Compound & Space group & System & Functional & Result & measured \\
\hline
tetragonal Y$_{3}$Rh$_{2}$Ag & P4/mmm, no. 123 & ε$_{biax}$ = +0.75% in the (001) plane & DFT (PBEsol) & a-axis length 3.437 Å; c lattice constant 10.51 Å; density 7.762 g/cc; average nearest-neighbor distance 2.962 Å; shortest center-to-vertex distance in the Y coordination polyhedron 2.926 Å; d$_{max}$ from Y to its first coordination shell 3.437 Å & - \\
Ag2CO3 & P21/m & at 5 GPa & r2SCAN meta-GGA & a-axis length 3.028 Å; b 9.511 Å; c lattice constant 4.810 Å; density 6.611 g/cc; average nearest-neighbor distance 1.599 Å; shortest center-to-vertex distance in the C coordination polyhedron 1.278 Å & Ag2CO3 (P21/m): a = 4.852, b = 9.549, c = 3.254 Å (295 K, synchrotron X-ray powder diffraction, on the paper's own axes); Ag2CO3 (P21/m) at ambient pressure: density 6.08 g/cm³ (298 K) \\